Computed values

Compound  Symmetry  System  Method  Remark  Result  experiment
hexagonal As$_{3}$HSr$_{5}$  P6$_{3}$/mcm, no. 193  -  r²SCAN+rVV10 and r²SCAN  -  mean longitudinal polar phonon 22 meV  -
MgInGaSe4  I-4  -  r²SCAN and r²SCAN+rVV10  -  static permittivity 9.0  -
CaMgTe2  R-3m  holes  HSE06+SOC  -  highest power factor over relaxation time (300 K) 5.9 ×10¹⁰ W/(m K² s); highest power factor over relaxation time (600 K) 16 ×10¹⁰ W/(m K² s); highest power factor over relaxation time (900 K) 28 ×10¹⁰ W/(m K² s)  -
trigonal OTi$_{3}$  P$\bar{3}$1c, no. 163  -  DFT (r2SCAN)  -  mean linear thermal expansion at 300 K 7.3 ppm/K; mean linear thermal expansion from 300 to 1000 K 8.5 ppm/K; fully quasi harmonic thermal expansion at 300 K 7.5 ppm/K; electrons part of thermal expansion 0.1 ppm/K; mean Gruneisen parameter at 300 K 1.36; thermal pressure at 300 K 3.6 MPa/K  OTi3 (phase not stated): linear thermal expansion coefficient 3.3 10⁻⁶/K (293 to 373 K)
trigonal AgB$_{2}$CuF$_{8}$  P$\bar{3}$m1, no. 164  -  DFT (r2SCAN)  has imaginary modes  electronic permittivity 2.07; refractive index 1.44; birefringence 0.002; reflectance below the gap 0.032; electronic polarisability 9.93 Å³ per formula unit; highest polar longitudinal frequency 1156 cm-1  -
Al8Si  I4/mmm  -  DFT (r2SCAN)  -  phonon-limited resistivity at 300 K 4.4 μΩ cm  -
orthorhombic NaO$_{5}$V$_{2}$  Pmn2$_{1}$, no. 31  -  r²SCAN+U  has imaginary modes; without LO-TO splitting  top optical phonon 1009 cm-1  NaO5V2 (alpha' high-temperature orthorhombic, Pmmn): highest zone-centre phonon 970 cm⁻¹ (single crystal, 300 K, polarized Raman scattering)
K3AlO3  C2/m  electrons  r²SCAN+SOC  -  Seebeck coefficient at 900 K (doping 1e+18 per cm³) -537 μV/K; Seebeck coefficient at 900 K (doping 1e+19 per cm³) -341 μV/K; Seebeck coefficient at 900 K (doping 1e+20 per cm³) -158 μV/K  -
rock-salt ScAs  Fm-3m  holes  r²SCAN+SOC  The undoped crystal's own electrons and holes change the coefficient by 10 μV/K or more up to 10²¹ per cm³ at 300 K, up to 10²¹ at 600 K and up to 10²¹ at 900 K, and the second set's often at heavier doping and lower temperature too. Those values, of which some even have their sign reversed, hang on the overlap, and on giving electrons and holes the same relaxation time. r2SCAN can close a real gap. HSE06 gives these bands no gap  Seebeck coefficient at 300 K (doping 1e+18 per cm³) -5 μV/K; Seebeck coefficient at 300 K (doping 1e+19 per cm³) -5 μV/K; Seebeck coefficient at 300 K (doping 1e+20 per cm³) -5 μV/K; Seebeck coefficient at 300 K (doping 1e+21 per cm³) 0 μV/K  -
triclinic Tl$_{2}$Co(H$_{2}$P$_{2}$O$_{7}$)$_{2}$·2H$_{2}$O  P$\bar{1}$, no. 2  -  r²SCAN+U  -  volume 12.0 Å³/atom  -
Sr10(PO4)6S  P-3  at 300 K  DFT (r2SCAN)  -  frequency below which heat is carried in 100 nm grains (50%) 67 cm-1; frequency below which heat is carried in 100 nm grains (90%) 163 cm-1  -
monoclinic BaF$_{10}$Te$_{2}$  C2/c, no. 15  -  r²SCAN and r²SCAN+rVV10  -  electronic permittivity 2.57; ionic permittivity 5.30; refractive index 1.60; birefringence 0.076; reflectance below the gap 0.054; electronic polarisability 15.7 Å³ per formula unit  -